Q: What does EAM (force field) give for Co2Al5 (P63/mmc) (-3% biaxial strain in the (0001) plane)?
A: The volume is 13.2 Å³/atom.
As measured, unstrained Co2Al5 (P63/mmc) has a volume of 13.67 Å³/atom (diffraction).

Task: estimate the PBE0@PBE result for NaLaHfSnO₆ (I-4, tetragonal) (under uniaxial strain of -1.6% in the [110] direction).
Answer: calculated direct band gap 7.034 eV

Task: estimate the PBEsol result for Mo₆PtAl (P-4m2, tetragonal).
Answer: volume 15.1 Å³/atom

Q: What does PBEsol give for TiMoAlC (P-3m1, trigonal)?
A: The volume is 13.3 Å³/atom.

Q: What does LAK give for NiCu₉ (P-6m2, hexagonal)?
A: The DOS near EF (about ±0.2 eV) is 0.379 states/eV per atom, the spin polarization near the Fermi level is -18.18 % and the max. atomic spin moment ms is 0.546 μ_B.

Task: estimate the MACE-MPA-0 (machine-learned potential) result for spinel CdGa₂O₄ ((001) in-plane biaxial strain of -0.5%).
Answer: volume 11.8 Å³/atom

Task: estimate the LDA result for MgZn₄S₄Se (R3m, rhombohedral) (under uniaxial strain of +1.5% in the [1-100] direction).
Answer: average strain perpendicular to the loading direction -0.460 %

Task: estimate the r²SCAN+D3(BJ) result for Sb₄Se₃Te₃ (P2/m, monoclinic) (remark: doubtful: it includes the strain energy of another functional's geometry).
Answer: heat of formation -0.19 eV atom⁻¹